CrNd<sub>10</sub>Ge<sub>2</sub>Si<sub>3</sub> (Fmm2, orthorhombic) by GGA-PBE -> ΔE<sub>f</sub> -0.5 eV per atom
BaSrF<sub>4</sub> (P4/mmm, tetragonal) by GGA-PBEsol -> electron effective mass m* 0.54 m₀
cubic CsO<sub>4</sub>Cl, under biaxial strain of +2.4% in the (111) plane by revPBE -> computed energy band gap 5.2 eV
Sn<sub>6</sub>Ge<sub>3</sub>Si (R3m, rhombohedral), +1.6% biaxial strain in (0001), no Poisson relaxation by MACE-MPA-0 (machine-learned potential) -> strain-induced change in total energy 4.662 meV atom⁻¹, ⟨σ<sub>∥</sub>⟩ (tension positive) 1.480 GPa
Mo<sub>3</sub>WS<sub>8</sub> (Pmm2, orthorhombic), under biaxial strain of -1.5% in the (010) plane by GFN1-xTB (tight binding) (remark: doubtful: it relaxed to a cell whose proportions differ from the given one's by over 8%) -> strain-induced change in total energy 5.058 meV atom⁻¹, ⟨σ<sub>∥</sub>⟩ (tension positive) -3.154 GPa
Ni<sub>3</sub>Pt<sub>3</sub>CoMn (P-4m2, tetragonal) by LDA -> DOS within ~0.2 eV of E<sub>F</sub> 1.300 states/eV per atom, spin polarization near the Fermi level -36.01 %, maximum local spin moment 3.235 μ_B
CuCa<sub>2</sub>SbO<sub>4</sub> (P4/mmm, tetragonal), pressure: 20 GPa by MACE-MPA-0 (machine-learned potential) -> V/N 12 Å^3/atom
B2 nickel monoaluminide (Pm-3m, cubic), under biaxial strain of +1.6% in the (111) plane by EAM (force field) -> strain-induced change in total energy 6.242 meV atom⁻¹, ⟨σ<sub>∥</sub>⟩ (tension positive) 5.345 GPa
hafnium oxide (P4<sub>2</sub>/nmc, tetragonal) by PW91 -> wavenumber of the lowest-lying optical phonon at the Brillouin zone centre (negative if imaginary) 27.63 cm^-1
magnesium silicon nitride (R-3m, rhombohedral) by GGA-PBEsol (remark: without LO-TO splitting) -> highest phonon wavenumber at q = 0 (without LO–TO splitting) 764 cm^-1; vs measured: MgSiN2 (wurtzite-derived orthorhombic, Pna21): highest zone-centre phonon 1026 cm⁻¹ (powder, Raman)
Mn<sub>2</sub>Ca<sub>3</sub>O<sub>7</sub> (Cmcm, orthorhombic) by GGA-PBE (remark: doubtful) -> electron effective mass m* 1.05 m₀
Mo<sub>3</sub>WS<sub>4</sub>Te<sub>4</sub> (Pm, monoclinic) by MS2 -> m<sub>h</sub>* (harmonic average over directions) 1.256 m₀
CuSnSi<sub>2</sub>O<sub>6</sub> (C2/c, monoclinic) by r²SCAN -> net spin moment 0.1 μ_B/atom
Al<sub>4</sub>Eu (I4/mmm, tetragonal) by PET-OMat-S (machine-learned potential) -> V/N 21 Å^3/atom
tetradymite-type Sb2SeTe2 (R-3m), +2% biaxial strain in the (0001) plane by PBE+D3(BJ) -> lattice parameter a 4.272 Å, cell parameter along the c axis 28.66 Å, mass density 6.353 g/cm^3, mean nearest-neighbour distance 3.006 Å, minimum distance from Se to its nearest neighbors 3.012 Å, longest Se–neighbour distance in the first coordination sphere 3.012 Å; vs measured: unstrained Sb2SeTe2 (R-3m): a = 4.188, c = 29.937 Å (302 K, diffraction)
NiCo<sub>5</sub>Fe<sub>6</sub> (Cmmm, orthorhombic) by EAM (force field) -> G<sub>VRH</sub> 63.66 GPa, VRH-averaged elastic modulus E 170.6 GPa, ν<sub>VRH</sub> 0.340, longitudinal wave speed c<sub>L</sub> in a polycrystal 5.599 km/s, polycrystalline transverse sound velocity 2.760 km/s, Debye temperature from elastic constants 409.9 K